Simulation summary

According to LDA, Ge substituting for Bi (site 1 of 2) in ScBi2AlO6 (space group R3) (1 in 6) has a net spin moment of the cell of 1 μB and a largest spin moment on one atom of 0.325 μB.
According to PBE, the Ta_V× defect in C3Ta2V (space group No. 164) (24-atom cell) has a mean outward shift of the defect site's first shell of neighbours of 0.039 Å and a largest shift of a host atom of 0.042 Å.
According to PET-OMAD-S (machine-learned potential), double perovskite Ba2LiO6Os has a volume of 13.0 Å³/atom. As measured, it has a volume of 13.31 Å³/atom (diffraction).
At the rev-vdW-DF2 level, AlGaO3 (space group No. 160) shows a lattice constant a of 3.029 Å, a lattice constant c of 19.52 Å, a density of 4.649 g/cm³, a mean distance to the nearest neighbour of 1.861 Å and a mean spacing of the layers of 6.505 Å.